Computed values

DFT (PBEsol) gives a film with its surfaces parallel to the (100) planes of Hf1 Si1 (≈10 Å thick, Hf → Zr substitution at the outermost Hf sites) a mean nearest-neighbor separation of 2.545 angstrom, a thickness between the outermost atoms of 8.796 angstrom and a substituent–host NN distance in the slab of 2.603 angstrom.
DFT (PBEsol) predicts that the (010) surface of Pb3SSe2 (space group Immm) (6.0 Å film) has a valence band maximum below the vacuum level of 4.39 eV.
Measurements on SiO2 (amorphous) find an electron affinity of 0.9 eV (300 K, approximate). SCAN predicts that the α-quartz SiO2(0001) surface (space group P3_121) (16.4 Å thick film) has a CBM depth below vacuum of 4.40 eV.
DFT (PBEsol) gives the (11-20) surface of InAlN2 (space group R3m) (8.3 Å film) a surface energy γ of 1.57 J/m2.
DFT (PBE) predicts that the Au1 Cu1 In8(010) surface (space group C222) (17.9 Å thick film) has a work function of 3.90 eV.
DFT (PBEsol) gives Ge2 Hf2 Ni1 Pt1 (space group R3m) a bulk modulus K of 157 GPa.
DFT (PBE) gives the Cu2 Ge2 La1(100) surface (space group I4/mmm) (6.3 Å thick film) a mean density of states in a window of roughly ±0.2 eV centred on EF of 0.562 states/eV per atom.
In the lab, GaAs (zincblende, F-43m) shows a band gap of 1.43 eV. hybrid DFT (HSE06) predicts that wurtzite GaAs (space group P6_3mc) has a calculated energy band gap of 1.28 eV.
WC predicts that the pyrite-type ZnSe2(110) surface (4.5 Å thick film) has a CBM depth below vacuum of 4.22 eV.
DFT (PBEsol) predicts that ZrNb2CN2 (space group Immm) has a θD from the mean sound velocity of 655.9 K.
DFT (PBE) gives a neutral Al vacancy (next to 4 N) in Ga2Al2N3As (space group Cm) (32-atom cell, from the pure elements) a ΔEf of 4.34 eV.
DFT (PBEsol) gives Sb1 Se1 Th1 (space group P4/nmm) a mean density of states in a window of roughly ±0.4 eV centred on EF of 0.612 states/eV per atom.
MACE-MPA-0 (machine-learned potential) gives the Ni1 Pd1 Si4(11-20) surface (space group R-3m) (7.9 Å thick film) a surface energy γ of 1.07 J/m2.
RPBE gives ordered Ta0.5Nb0.5C (space group P-6m2) a mean density of states in a window of roughly ±0.2 eV centred on EF of 0.812 states/eV per atom and a Fermi velocity averaged over the Fermi surface of 3.380 10⁵ m/s.
DFT (PBE) gives a neutral N vacancy defect (site 5 of 6) in In2 N6 Sc3 Y1 (space group Pmm2) (24-atom supercell) an average outward relaxation of the first-neighbor shell around the defect of 0.007 angstrom and a greatest distance moved by any host atom of 0.128 angstrom.
DFT (PBEsol) predicts that the fluorite-type NiSi2(111) surface (9.3 Å thick film) has a density of states at the Fermi energy of 0.296 states/eV per atom.
DFT (r2SCAN) gives a neutral Li-on-Nb antisite defect in K1 Li4 Nb1 O5 (space group P-1) (44-atom supercell) an average outward relaxation of the first-neighbor shell around the defect of 0.013 angstrom and a greatest distance moved by any host atom of 0.395 angstrom.
DFT (r2SCAN) predicts that the Ge1 Hf1 Te4(110) surface (space group Cmc2_1) (7.7 Å thick film) (remark: doubtful: it includes the strain energy of another functional's geometry) has a surface energy γ of 0.56 J/m2.
rev-vdW-DF2 predicts that Bi on the Zr site in C1 Hf1 N1 Zr1 (space group R3m) (Bi doping level: 14.3%) has a mean density of states in a window of roughly ±0.4 eV centred on EF of 0.238 states/eV per atom.
r2SCAN+D3(BJ) gives a nanosheet of orthorhombic CuTe (2L) a work function of 4.66 eV.
PBE+D3(BJ) predicts that S1 Te1 W1 (space group R3m) has an electron band mass of 0.44 m_0.
DFT (PBE) gives Ba1 O12 Sr3 Zr4 (space group Pm) a ρ of 5.500 g/cm³, a mean nearest-neighbor separation of 2.208 angstrom, an a-axis length of 5.883 angstrom, a b lattice parameter of 8.318 angstrom, a c-axis lattice parameter of 5.905 angstrom and a conventional unit-cell parameter β of 90.16 °.
Measurements on Co (Fm-3m) find a mean surface energy of 2.282 J/m² (high temperature, near melting point). PET-OMat-S (machine-learned potential) predicts that the β-Co(001) surface (3.5 Å thick film) has a surface energy γ of 2.59 J/m2.
DFT (PBEsol) predicts that the (11-20) surface of LaHg2 (space group P6/mmm) (12.5 Å film) has a surface energy γ of 1.00 J/m2.
As measured, PtBi2 (Pa-3) has a density of 13.526 g/cm³ (pyrite, 298 K) and a = 6.683 Å (α, cubic, powder, X-ray diffraction). DFT (PBEsol) gives pyrite-type PtBi2 (space group Pa-3) a ρ of 13.37 g/cm³, a mean nearest-neighbor separation of 2.780 angstrom, an a-axis length of 6.728 angstrom and a Bi–neighbour distance averaged over the 4 closest atoms of 2.843 angstrom.
DFT-LDA gives a neutral Si-on-Ge antisite (site 7 of 7) in Sn4Ge7Si (space group P3m1) (36-atom cell) an average outward relaxation of the first-neighbor shell around the defect of -0.033 angstrom and a greatest distance moved by any host atom of 0.033 angstrom.
TPSS gives the (110) surface of Li3Sb (space group Fm-3m) (9.3 Å film) (remark: doubtful: it includes the strain energy of another functional's geometry) a surface energy γ of 0.56 J/m2.
DFT-LDA gives Sb on the S site (next to 1 Mg and 3 Zn) in Mg2 S3 Se1 Zn2 (space group P3m1) (16.7% Sb-doped, at a (0001) biaxial strain of +1.6% (ordered structure's axes)) (remark: doubtful) a total magnetic moment per cell of 0.304 μB and a largest local magnetic moment (spin contribution) of 0.246 μB.
r2SCAN+D3(BJ) gives Li on the Mg site in ordered Mg0.5Zn0.5Cl2 (space group P-4m2) (1 out of 4) a total magnetic moment per cell of 0.999 μB and a largest local magnetic moment (spin contribution) of 0.123 μB.
optB88-vdW gives a neutral Al-on-Ti antisite defect in Al2 C2 Ti1 V3 (space group P3m1) (32-atom supercell) a mean density of states in a window of roughly ±0.4 eV centred on EF of 0.510 states/eV per atom.
DFT (r2SCAN) gives a sheet of Hf2ZrS4Te2 (space group C2/m) (2 layers) a valence band maximum below the vacuum level of 5.78 eV.
When NbSe2 (P63/mmc) is measured, the work function is 5.9 eV. DFT (PBEsol) predicts that a nanosheet of 3R-NbSe2 (3L) (remark: doubtful: the result may have an error that comes from the set-up or the analysis) has a work function of 5.62 eV.